First-principles data

HSE06 run on Lu2PdAg (space group P4/mmm), +1.5% uniaxial strain along [110], other dimensions held finished: calculated band gap = 0.00 eV
SCAN run on Fr2KYI6 (space group Fm-3m) (remark: doubtful: it includes the strain energy of another functional's geometry) finished: formation energy = -1.83 eV/atom
SevenNet-l3i5 (machine-learned potential) run on TaB4 (space group P63/mmc) finished: formation energy = -0.26 eV/atom
HSE06 run on IrSn2 (space group I4/mcm) finished: density of states within about 0.2 eV of the Fermi level = 0.232 states/eV per atom, energy relative to the Fm-3m structure = 73.19 meV/atom
MACE-MPA-0 (machine-learned potential) run on Cd2MgZn3Se6 (space group P1) finished: lowest optical phonon at the zone centre (negative if imaginary) = 40.96 cm⁻¹
rVV10 run on NbV3O10 (space group Pm) finished: formation energy = -2.51 eV/atom
GAM run on ZrTaB4 (space group P6/mmm), 2 + 2 superlattice finished: density of states within about 0.4 eV of the Fermi level = 0.170 states/eV per atom
PET-OMat-S (machine-learned potential) run on TaWMo2C4 (space group P2/m) finished: formation energy = -0.03 eV/atom
PBEsol run on Mg2BiSbO6 (space group R-3) finished: static dielectric constant = 22.9
r²SCAN+SOC run on Ti3P (space group Pm-3n) finished: volume = 14.7 Å³/atom
PBEsol run on Ti3RuZn4 (space group P4/mmm) finished: volume = 14.7 Å³/atom
HISS run on Co4CuAgAl4 (space group Pm) (remark: doubtful: the cell isn't fully relaxed) finished: magnetic moment = 0.71 μB/atom
PBEsol run on NaLiBe2P2 (space group P-3m1) finished: volume = 15.1 Å³/atom
PET-MAD-S 1.6 (machine-learned potential) run on TiGe2 (space group P6222) finished: volume = 15.8 Å³/atom [experimental value: TiGe2 (Fddd): volume 15.97 Å³/atom (diffraction)]
LDA run on La2Mn2O3Se2 (space group I4/mmm) (remark: doubtful: it includes the strain energy of another functional's geometry) finished: formation energy = -2.26 eV/atom
r2SCAN run on Zr2Pt3Al (space group R-3m) finished: density of states within about 0.2 eV of the Fermi level = 1.005 states/eV per atom, Drude plasma energy (mean over directions) = 3.390 eV, Drude plasma energy (in the basal plane) = 3.236 eV, Drude plasma energy (along c) = 3.678 eV, resistivity times mean free path, ρλ (mean over directions) = 13.20 10⁻¹⁶ Ω m², resistivity times mean free path, ρλ (in the basal plane) = 13.66 10⁻¹⁶ Ω m²
r2SCAN run on V4SiTe8 (space group F-43m) finished: calculated band gap = 0.00 eV
HSE06 run on ordered Sc0.625Ga0.375N (space group Pmmm) finished: calculated band gap = 1.80 eV
optB86b-vdW run on Nb2TaMo (space group Fm-3m) finished: density of states within about 0.2 eV of the Fermi level = 1.092 states/eV per atom, mean Fermi velocity = 5.852 10⁵ m/s
PBEsol run on B2 AuMg, +0.75% (001) biaxial strain finished: volume = 17.4 Å³/atom [experimental value: unstrained AuMg (Pm-3m): volume 17.48 Å³/atom (diffraction)]
PET-OMat-S (machine-learned potential) run on ZrTiPdPtSi2 (space group I212121) finished: transverse speed of sound in a polycrystal = 2.913 km/s, elastic Debye temperature = 369.9 K
PET-MAD-S 1.6 (machine-learned potential) run on CoGe2 (space group Cmce), +3% (100) biaxial strain finished: lowest optical phonon at the zone centre (negative if imaginary) = 95.16 cm⁻¹
r2SCAN run on CaTi2S5 (space group C2) finished: calculated band gap = 0.26 eV
PBEsol0 run on Mg2GaBiO6 (space group R3), -4.5% (10-10) biaxial strain finished: volume = 10.1 Å³/atom